Computed values

Compound & Space group & System & Functional & Cell volume per atom [Å^3/atom] & measured \\
\hline
Mo2Ru2CN & Imm2 & - & PBEsol & 11.6 & - \\
lime (CaO) & - & - & r2SCAN & 13.9 & volume 13.92 Å³/atom (300 K, diffraction) \\
Au1 Cl1 O2 Sr2 & No. 166 & - & PBEsol & 21.6 & - \\
VPt3 & Pm-3m & - & PBEsol & 14.5 & volume 14.59 Å³/atom (diffraction) \\
C2 Hf1 W1 Zr1 & No. 160 & - & r2SCAN & 13.7 & - \\
IrZnIn2 & P63/mmc & - & PBEsol & 18.1 & - \\
MgAgCl3 & R-3 & +1.5% biaxial strain in the (0001) plane & r2SCAN+D3(BJ)-ATM & 22.2 & - \\
MnTiF6 (manganese fluorotitanate) & No. 225 & uniaxial strain ∥ [111]: +1% & MS-B86bl & 16.3 & - \\
YTiN2 & C2/m & - & HISS & 11.5 & - \\
Mg2 Sc2 Zr1 & No. 139 & - & TM & 23.0 & - \\
Br6 K3 La1 & No. 12 & - & r2SCAN & 39.9 & - \\
Fe3 Ti2 Y1 & No. 123 & - & PET-OMat-S (machine-learned potential) & 14.5 & - \\
Cd1 Sn3 Te4 & No. 123 & - & LDA & 29.4 & - \\
RbCl (rubidium chloride) & No. 194 & - & LDA & 32.2 & RbCl (Fm-3m): volume 35.60 Å³/atom (diffraction) \\
Hg1 Mg1 S2 & No. 31 & - & SevenNet-l3i5 (machine-learned potential) & 23.2 & - \\
Ag1 Cd1 Sc2 & No. 123 & - & LDA & 19.4 & - \\